We ran r2SCAN+D3(BJ) on Nb2WMoS8 [No. 25] (-1% equibiaxial strain in (010)) and found that its cell parameter a is 3.227 Å, its b is 12.21 Å, its cell length c is 5.593 Å, its crystallographic density D_x is 5.442 g/cc, its average nearest-neighbor distance is 2.411 Å and its d_min(W–first shell) is 2.399 Å.

We ran PET-MAD-S 1.6 (machine-learned potential) on rhombohedral lanthanum aluminate [No. 167] (biaxially strained by +2% in the (0001) plane, cell otherwise fixed) and found that its strain energy E_s is 11.66 meV/atom and its half-trace of the in-plane stress tensor (compression negative) is 8.280 GPa.

When Hg4S3Te [P3m1] is calculated with Stillinger-Weber (force field), the lowest zone-center optical phonon frequency (negative if imaginary) is 31.52 cm⁻¹.

When Zr3Si5C8 [No. 156] (uniaxially strained by +2% along [0001]) is calculated with DFT-HSE06, the calculated E_gap is 1.44 eV.

When TiSi2N4 [No. 6] (at p = 10 GPa) is calculated with GFN1-xTB (tight binding) (remark: doubtful: it relaxed to a cell whose proportions differ from the given one's by over 8%), the volume per atom is 9.8 Å³/atom.

When PbSnO3 (Fd-3m) is measured, the volume is 15.39 Å³/atom (diffraction). We ran DFT (LDA) on lead metastannate (PbSnO3) [No. 99] and found that its volume per atom is 13.4 Å³/atom.

We ran GFN1-xTB (tight binding) on Ti [Im-3m] (remark: doubtful: the cell is unstable against strain in DFT) and found that its elastic tensor component C11 is 106.8 GPa, its elastic tensor component C12 is 150.6 GPa and its elastic tensor component C44 is 93.10 GPa.

When YRh3C [No. 221] (uniaxially strained by -1.5% along [111]) is calculated with r2SCAN+D3(BJ), the strain energy E_s is 2.256 meV/atom and the axial stress under uniaxial loading (tensile positive) is -3.392 GPa.

We ran DFT-PBE on HfSn3O8 [No. 47] (strained +0.75% in shear between [100] and [001]) and found that its average nearest-neighbor distance is 2.090 Å, its d_min(Hf–first shell) is 2.087 Å and its distance from hafnium to the furthest atom in its first coordination sphere is 2.098 Å.

When titanium disulfide (TiS2) [No. 164] (+2.4% equibiaxial strain in (0001)) is calculated with DFT (LDA) (remark: without LO-TO splitting), the highest-frequency Γ mode without LO–TO splitting is 372 cm⁻¹.

Measurements on Hf3N4 (I-43d) find a volume of 10.75 Å³/atom (diffraction). When Th3P4-type hafnium(IV) nitride is calculated with DFT (LDA), the volume per atom is 10.2 Å³/atom.

In experiments on Cu2O (Pn-3m), the volume is 12.97 Å³/atom (diffraction). We ran DFT-PBEsol on cuprite (cuprous oxide) and found that its volume per atom is 12.6 Å³/atom.

We ran DFT-PBEsol on BiFeTa2O8 [No. 8] and found that its volume per atom is 12.7 Å³/atom.

We ran DFT-PBE on a two-dimensional structure of Re2S3Se (remark: doubtful) and found that its vacuum work function is 4.65 eV.

When GeBiSbTe4 [R3m] is calculated with rev-vdW-DF2, the enthalpy of formation is -0.14 eV per atom.

When CaGe6N8 [No. 44] is calculated with AM05 (remark: doubtful: it includes the strain energy of another functional's geometry), the enthalpy of formation is -0.21 eV per atom.